First-principles data

We ran DFT (PBEsol) on WC-type NbN [P-6m2] (+0.75% biaxial strain in the (0001) plane) (remark: without LO-TO splitting) and found that its highest zone-center phonon frequency is 539 cm-1.
When Pd3PbTe4 [No. 47] is calculated with DFT (PBE), the density of states within about 0.2 eV of the Fermi level is 0.442 states/eV per atom.
When GeSiO4 [Cmmm] is calculated with DFT (PBEsol), the volume is 8.6 Å³/atom.
As measured, unstrained Zr3Ag (P4/mmm) has a volume of 20.78 Å³/atom (diffraction). When Zr3Ag [Pm-3m] (-1.5% biaxial strain in the (001) plane) is calculated with EAM (force field), the volume is 21.7 Å³/atom.
When ordered Sn0.25Si0.25Ge0.5 [No. 160] (+2% biaxial strain in the (0001) plane) is calculated with GFN1-xTB (tight binding), the energy relative to the unstrained cell is 7.332 meV/atom and the mean in-plane stress, positive in tension is 2.224 GPa.
Measurements on unstrained KF (Fm-3m) find a highest zone-centre phonon of 185.8 cm⁻¹. We ran DFT (PBE) on KF [Fm-3m] (+3.6% biaxial strain in the (111) plane) (remark: without LO-TO splitting) and found that its highest zone-center phonon frequency is 150 cm-1.
We ran DFT-LDA on Sn2HfGeO8 [No. 35] and found that its hole mass (harmonic mean over directions) is 1.536 m_e.
When MnMgSSe [No. 25] is calculated with PW91+U (remark: not the ground state), the hole mass (harmonic mean over directions) is 0.461 m_e and the largest spin moment on one atom is 4.596 μB.
When ordered BaZr0.5Ti0.5O3 [No. 99] (-2% biaxial strain in the (001) plane) is calculated with rigid-ion Morse (force field) (remark: doubtful), the volume is 13.4 Å³/atom.
When TiGeSiO6 [P2] (-3% uniaxial strain along [010]) is calculated with DFT (PBEsol), the calculated smallest direct gap is 4.386 eV.
When VSnS4 [P-3m1] (on the lattice of VSnSe4) is calculated with PBE+D3(BJ), the net magnetic moment is 0.18 μB/atom.
In the lab, FeNi3 (Pm-3m) at ambient pressure shows a volume of 11.14 Å³/atom (diffraction). We ran SevenNet-0 (machine-learned potential) on FeNi3 [No. 166] (at 3 GPa) and found that its volume is 10.7 Å³/atom.
We ran DFT (PBE) on In2GaAlSe6 [P-6m2] and found that its formation energy is -0.46 eV/atom.
When Mo2Ir [Fm-3m] (on the lattice of Mo2Co) is calculated with DFT (PBE), the mean distance to the nearest neighbour is 2.483 Å and the mean distance from the Ir site to its 8 nearest neighbours is 2.483 Å.
Experimentally, PdS2 (Pbca) has a = 5.46, b = 5.541, c = 7.531 Å (powder, on the paper's own axes). Experimentally, unstrained PdS2 (Pbca) has a density of 4.75 g/cm³. We ran PBE+D3(BJ) on PdS2 [Pbca] (+0.8% biaxial strain in the (010) plane) and found that its lattice constant a is 5.554 Å, its lattice constant b is 5.563 Å, its lattice constant c is 7.174 Å, its density is 5.110 g/cm³, its mean distance to the nearest neighbour is 2.165 Å and its shortest distance from Pd to its first shell of neighbours is 2.333 Å.
When Pt2NiCu3 [Cm] (-1% biaxial strain in the (001) plane) is calculated with SevenNet-0 (machine-learned potential), the energy relative to the unstrained cell is 2.733 meV/atom and the mean in-plane stress, positive in tension is -3.453 GPa.
When fluorite-type Ga2Pt [No. 225] (-0.8% biaxial strain in the (001) plane) is calculated with SevenNet-0 (machine-learned potential) (remark: without LO-TO splitting), the highest zone-center phonon frequency is 140 cm-1.
When ordered Zr0.5Ti0.5N [No. 166] is calculated with LAK, the density of states within about 0.2 eV of the Fermi level is 0.377 states/eV per atom.
When MoSeTe [No. 187] (-1% biaxial strain in the (0001) plane) is calculated with rev-vdW-DF2, the volume is 22.5 Å³/atom.
When PCoO3 [No. 99] (at 5 GPa) is calculated with LDA+U, the density of states within about 0.2 eV of the Fermi level is 0.064 states/eV per atom.
When SbNbS4 [I-4] is calculated with MACE-MPA-0 (machine-learned potential) (remark: without LO-TO splitting), the highest zone-center phonon frequency is 382 cm-1.
We ran DFT (PBE) on ordered Sn0.25Ge0.75 [No. 160] and found that its formation energy is 0.04 eV/atom.
When ordered Ta0.5Nb0.5Ir [No. 123] (-0.8% biaxial strain in the (001) plane) is calculated with DFT (PBEsol), the lattice constant a is 2.824 Å, the lattice constant c is 7.751 Å, the density is 17.68 g/cm³, the mean distance to the nearest neighbour is 2.780 Å, the shortest distance from Ta to its first shell of neighbours is 2.776 Å and the longest distance from Ta to its first shell of neighbours is 2.824 Å.
We ran DFT (PBE) on TaW3S4Se4 [No. 187] and found that its calculated band gap is 0.00 eV.